Computed values

FeAsO3 [No. 160] was studied in SevenNet-l3i5 (machine-learned potential) (remark: not the ground state), where its polycrystalline shear modulus in the Voigt-Reuss-Hill approximation equals 18.33 GPa, its isotropic Young's modulus in the Voigt–Reuss–Hill (VRH) scheme equals 50.48 GPa, its Γ-point frequency of the computational cell's topmost phonon branch equals 715.1 cm-1 and its νH equals 0.377.

Within revPBE, Y2MnSe4 [Fd-3m] (on the lattice of Y2ZnSe4) is found to have a largest atomic spin magnetic moment of 4.192 Bohr magnetons.

chalcopyrite MgSiP2 [I-42d] (+0.8% uniaxial strain along [001]) was studied in PBE, where its hole effective mass (harmonic mean over directions) equals 0.344 mₑ, its strain energy equals 0.147 meV/atom and its longitudinal stress in uniaxial tension (+) or compression (−) equals 0.311 GPa.

AlSb [No. 216] was studied in TPSS, where its calculated smallest direct gap equals 1.649 eV. Measurements on AlSb (F-43m) find a smallest direct gap of 2.22 eV (300 K, optical).

MgCd2ZnO4 [No. 156] was studied in r2SCAN, where its calculated smallest direct gap equals 0.790 eV.

Within r2SCAN, Cu2C [No. 58] (remark: doubtful: it includes the strain energy of another functional's geometry) is found to have a ΔEf of 0.84 eV atom⁻¹.

V2AgO4 [No. 141] (FM spin arrangement) was studied in r2SCAN, where its net magnetic moment μ equals 0.43 μB per atom.

rock-salt CdTe was studied in LDA (remark: doubtful), where its cell volume per atom equals 26.3 Å^3/atom. Experimentally, CdTe (F-43m) has a volume of 34.01 Å³/atom (diffraction).

KCoAsO4 [No. 148] was studied in PBE+U, where its lattice constant a equals 5.109 Å and its c lattice constant equals 29.05 Å. In the lab, it shows a = 5.04, c = 28.764 Å (295 K, powder XRD).

YIn2AlO6 [No. 146] was studied in PBE, where its me* equals 0.29 mₑ.

Within LDA, Y2Hf3C4P [R3m] is found to have a calculated VBM–CBM gap of 0.00 eV.

YRu3SnSi [No. 187] was studied in PET-OMat-S (machine-learned potential) (remark: without LO-TO splitting), where its highest-frequency Γ mode without LO–TO splitting equals 380 cm-1.